Calculated properties

Within PBE, YB6 [Pm-3m, No. 221] is found to have a B0 of 171 GPa. When YB6 (Pm-3m) is measured, the bulk modulus is 165.9 GPa (cubic CaB6-type, 300 K, synchrotron X-ray diffraction in diamond anvil cell).
AlGa2GdO6 [Cm, No. 8] was studied in MACE-MPA-0+D3(BJ) (machine-learned potential), where its B0 equals 128 GPa.
Within PBE+SOC, rock-salt HfN is found to have a B0 of 265 GPa. As measured, HfN (Fm-3m) has a bulk modulus of 260 GPa.
Within MACE-MPA-0 (machine-learned potential), Al3Cu [Cmmm, No. 65] is found to have a B0 of 94 GPa.
Within MACE-MPA-0 (machine-learned potential), RuPdPt2Ge2Si2 [Pm, No. 6] is found to have a B0 of 167 GPa.
ZrAg2SrS4 [Cmm2, No. 35] was studied in PBE, where its B0 equals 42 GPa.
Within PBE, NbTaC2 [P-6m2, No. 187] is found to have a B0 of 281 GPa.
ZnCuMgO3 [P3m1, No. 156] (on the lattice of MgCdZnO3) was studied in MACE-MPA-0 (machine-learned potential), where its B0 equals 66 GPa.
Sb2Te3 [R-3m, No. 166] (at 4.5 GPa) was studied in PBE+D3(BJ), where its B0 equals 66 GPa. In the lab, Sb2Te3 (alpha, rhombohedral, R-3m) at ambient pressure shows a bulk modulus of 36.1 GPa (powder, equation of state from earlier experiments).
AlN [Fm-3m, No. 225] was studied in LDA, where its B0 equals 267 GPa. When it is measured, the bulk modulus is 221 GPa (rocksalt).
Zr2BiNaO6 [Fm-3m, No. 225] was studied in MACE-MPA-0 (machine-learned potential), where its B0 equals 162 GPa.
Within PBE, SnGeSi2O8 [Cmmm, No. 65] is found to have a B0 of 227 GPa.
Within PBE, GaP [P63mc, No. 186] (on the lattice of InP) is found to have a B0 of 19 GPa. In experiments on unstrained GaP (cubic, F-43m), the bulk modulus is 89 GPa.
Within PET-OMat-S (machine-learned potential), SiGe [P63/mmc, No. 194] is found to have a B0 of 59 GPa.
Within AM05, CoVSi [F-43m, No. 216] is found to have a B0 of 204 GPa.
Within MACE-MPA-0 (machine-learned potential), RuCoNiSi6 [P3m1] is found to have a B0 of 168 GPa.